Simulation summary

## Rb₂PBr₅ (I4mm, tetragonal)
HISS results
computed lowest direct band-gap energy E_dir: 3.782 eV
hole conductivity effective mass (directional harmonic mean): 1.693 m0
G_VRH: 5.91 GPa
VRH Young's modulus: 14.88 GPa
elastic stiffness constant C11: 17.93 GPa
elastic stiffness constant C12: 5.22 GPa

## Al₂AsSb (I4̄2d, tetragonal), +2.4% biaxial strain in the (001) plane
DD-r2SCANH results
computed lowest direct band-gap energy E_dir: 1.673 eV

## RbBC (P6₃/mmc, hexagonal)
SCAN results
computed lowest direct band-gap energy E_dir: 0.689 eV

## AgCuIn2Te4 (I-42m), +2% biaxial strain in the (001) plane
hybrid DFT (HSE06) results
computed lowest direct band-gap energy E_dir: 0.586 eV
E(ε) − E(0): 4.054 meV atom⁻¹
mean biaxial stress (tension positive): 0.990 GPa

## Sc2SnSe4 (Fd-3m)
hybrid DFT (HSE06) results
computed lowest direct band-gap energy E_dir: 1.392 eV

## 2H-InAs, +0.8% uniaxial strain along [0001]
SCAN0 results
computed lowest direct band-gap energy E_dir: 1.262 eV
experiment: InAs (wurtzite, P63mc): band gap 0.48 eV (nanostructure, 10 K, polarized photocurrent spectroscopy)

## SnTiS₂Se₂ (P3m1, trigonal)
HISS results
computed lowest direct band-gap energy E_dir: 1.234 eV

## Al₄NAs₂P (I4̄, tetragonal)
DFT (PBEsol) results
computed lowest direct band-gap energy E_dir: 0.866 eV

## BaSe (P6₃/mmc, hexagonal)
DD-RSH-CAM results
computed lowest direct band-gap energy E_dir: 3.373 eV
experiment: BaSe (NaCl type, Fm-3m): smallest direct gap 3.66 eV (single crystal, 2 K, direct gap at X point)

## Lu₅TlWO₁₂ (P1, triclinic)
HSE12+SOC results
computed lowest direct band-gap energy E_dir: 4.536 eV

## MgCd₂WO₆ (R3, rhombohedral)
evGW0@r2SCAN results
remark: doubtful: differences from other cells or methods may come from unequal k-meshes, smearings or other settings
computed lowest direct band-gap energy E_dir: 4.065 eV

## Ag₂RbPS₄ (I4̄2m, tetragonal)
DFT (PBEsol) results
computed lowest direct band-gap energy E_dir: 1.699 eV

## In₂Ga₅Sb₇ (R3m, rhombohedral)
PBE0 results
computed lowest direct band-gap energy E_dir: 0.837 eV

## CaHAs (Pnma)
hybrid DFT (HSE06) results
computed lowest direct band-gap energy E_dir: 1.295 eV

## cubic double perovskite Sr₂AlNbO₆, +0.8% uniaxial strain along [110]
DD-PBE0 results
computed lowest direct band-gap energy E_dir: 5.113 eV

## WSTe (R3m)
DD-RSH-CAM results
computed lowest direct band-gap energy E_dir: 1.941 eV

## GaMoO4F (P4/nmm), at 8 GPa
hybrid DFT (HSE06) results
computed lowest direct band-gap energy E_dir: 4.816 eV

## SiGe3O8 (C2/m)
DFT (r2SCAN) results
computed lowest direct band-gap energy E_dir: 3.216 eV

## Mg₃Zn₃GeS₈ (C2/m, monoclinic)
hybrid DFT (HSE06) results
computed lowest direct band-gap energy E_dir: 1.235 eV

## NaKF₂ (R3̄m, rhombohedral)
PBEsol+D3(BJ) results
computed lowest direct band-gap energy E_dir: 6.269 eV

## BaSrSc₂Te₆ (Cm, monoclinic)
Hartree-Fock results
computed lowest direct band-gap energy E_dir: 7.075 eV

## Sr₂PtO₄ (Cmmm, orthorhombic)
DFT (r2SCAN) results
computed lowest direct band-gap energy E_dir: 1.425 eV

## CdI2-type HfS₂, +1.2% shear strain between [1-100] and [11-20]
DD-RSH-CAM results
computed lowest direct band-gap energy E_dir: 2.806 eV

## HfZrS2Se2 (Cm), +3% uniaxial strain along [010], other dimensions held
HSE06+D3 results
computed lowest direct band-gap energy E_dir: 1.541 eV
E(ε) − E(0): 8.115 meV atom⁻¹
uniaxial normal stress (compression negative): 3.562 GPa